DFT results

At the DFT (PBEsol) level, Al<sub>3</sub>PAs<sub>2</sub> [I-4m2] shows an a of 3.971 angstrom, a unit-cell edge length c of 16.83 angstrom, a calculated density of 3.276 g/cm³, an average nearest-neighbour interatomic distance of 2.422 angstrom and a min. internuclear distance of 2.393 angstrom.
At the r2SCAN meta-GGA level, In<sub>i</sub><sup>×</sup> in YIn<sub>3</sub>Te<sub>4</sub> [R-3m] (supercell size: 32 atoms) shows a maximum host-atom displacement of 0.375 angstrom.
At the PBEsol+DMFT level, a neutral Mn vacancy in TaMnIr2 [P4/mmm] (32-atom cell) shows a largest local d moment surviving at long times in the paramagnet of 2.662 μ_B and a largest instantaneous d-shell moment m<sub>inst</sub> of 3.049 μ_B.
At the HSE06 hybrid DFT level, Rb<sub>2</sub>MgSnTe<sub>4</sub> [I-42m] shows a calculated energy gap of 1.90 eV.
According to r2SCAN meta-GGA, Cu<sub>3</sub>Ni<sub>3</sub>Sn<sub>2</sub> [Pm] has a ΔH<sub>f</sub> of -0.05 eV per atom.
At the PET-OMAD-S (machine-learned potential) level, Pb<sub>2</sub>Sn<sub>2</sub>Te<sub>3</sub>Se [Cm] (remark: doubtful: it includes the strain energy of another functional's geometry) shows a formation energy referenced to the P21/m phases of PbSnSe<sub>2</sub> and PbSnTe<sub>2</sub> of 44.30 meV atom⁻¹.
At the r2SCAN meta-GGA level, YCuSi [P-6m2] shows a V/N of 18.8 Å3/atom. Experimentally, YCuSi (P63/mmc) has a volume of 18.49 Å³/atom (diffraction).
According to DFT (PBEsol), Pd<sub>Sn</sub><sup>×</sup> (site 2 of 2) in Pd<sub>15</sub>AuSn<sub>4</sub> [P4/mmm] (supercell size: 40 atoms) has a DOS near E<sub>F</sub> (about ±0.4 eV) of 0.810 states/eV per atom.
According to DFT (PBEsol), Hf<sub>4</sub>Ir<sub>4</sub>Co<sub>2</sub>Ni<sub>2</sub>AlGa<sub>3</sub> [Fmm2] has a V/N of 14.6 Å3/atom.
According to DFT (PBEsol), Mg2ScCu [P4mm] has a ΔH<sub>f</sub> of -0.11 eV per atom.
At the r2SCAN meta-GGA level, Au substituting for Cu in Y2Rh3Cu [R-3m] (1 in 4) shows a substitution energy E<sub>sub</sub> of -0.36 eV.
According to DFT-LDA, Cd<sub>Ta</sub> in TaCr<sub>2</sub> [Fd-3m] (on 1 of 8 sublattice sites) has a substitution energy E<sub>sub</sub> of 1.54 eV.